First-principles data

1. Sr2MgZn in #123, +3.38% shear deformation between [100] and [001]: HSE06 calculated band gap 0.0 eV
2. NbPt2Ni in C2/m: PBEsol calculated band gap 0.0 eV
3. HfPtS2Se2 in Cm, on the lattice of TiPtS2Se2: HSE03 calculated band gap 0.5 eV
4. TaNbTi2C3 in #160, fixed TaNbW2C3 cell: rev-vdW-DF2 calculated band gap 0.0 eV
5. antifluorite Li2O, +4.5% strain along [001], no Poisson relaxation: HSE06 calculated band gap 6.5 eV [lab value: unstrained Li2O (Fm-3m): band gap = 8.0 eV]
6. AgIn2AsS2 in #119, at 4 GPa: HSE06 calculated band gap 0.9 eV
7. HfVN2 in #174, fixed NbVN2 cell: LDA calculated band gap 0.0 eV
8. Ti6Mn4FeRu in #139: r2SCAN (remark: doubtful) calculated band gap 0.0 eV
9. delafossite PdCoO2 in #166, (10-10)-plane biaxial strain: +1.6%: LDA calculated band gap 0.0 eV [lab value: unstrained PdCoO2 (R-3m): band gap = 0 eV (a metal, no gap)]
10. Ba2AgAs in #225: PBEsol (remark: doubtful: the gap is so narrow that the bands may be crossed or inverted) calculated band gap 0.1 eV
11. RuAl2 in #139, +1.5% [001] uniaxial strain: r2SCAN calculated band gap 0.0 eV [lab value: unstrained RuAl2 (Fddd): band gap = 0.3 eV (polycrystal, 95% dense, Arrhenius fit of resistivity above 500 K)]
12. La2AgCd3 in P-6m2, on the lattice of La2AgIn3: PBEsol+SOC calculated band gap 0.0 eV
13. MoNiGe2 in #99: HSE06 calculated band gap 0.0 eV
14. Rb2AuH5 in #107: HISS calculated band gap 2.9 eV
15. CaPb4S5 in #71: HISS calculated band gap 1.5 eV
16. BeAg2TiSe4 in #82, at 3 GPa: CAM-B3LYP calculated band gap 4.8 eV
17. Pd2B in #58, (100)-plane biaxial strain: -3.6%: HSE06 calculated band gap 0.0 eV
18. Zr2AuB2 in #65, fixed Ti2AuB2 cell: HSE06 calculated band gap 0.0 eV
19. MgZn6Se6Te in #160: HSE06 calculated band gap 1.3 eV
20. V2W in I4/mmm: PBEsol calculated band gap 0.0 eV
21. Mg3Zn2S3Se2 in R3m: DD-r2SCANH calculated band gap 3.9 eV
22. Fe5S4 in I4/m: PBEsol+DMFT calculated band gap 0.0 eV
23. Ga2Al3N3P2 in #160, at 7.5 GPa: HSE06 calculated band gap 0.0 eV
24. ScAl3C3 in P63/mmc: GW (G0W0@HSE06) calculated band gap 1.0 eV
25. Ca2O5I in #5: PBEsol calculated band gap 0.0 eV
26. La2SnSe4 in #12, fixed Y2SnSe4 cell: r2SCAN calculated band gap 0.9 eV
27. BaCaGeS4 in #11: HSE06 calculated band gap 3.5 eV
28. V2MoPd in #123: HSE06 calculated band gap 0.0 eV
29. K2CaSnGeS4 in #8: PBEsol calculated band gap 1.0 eV
30. Ti2CuAl8 in #123: vdW-DF3-opt2 calculated band gap 0.0 eV
31. TiSi3C4 in P-4m2, at 16 GPa: HSE06 calculated band gap 1.8 eV
32. TaV2N3 in #155: PBEsol calculated band gap 0.0 eV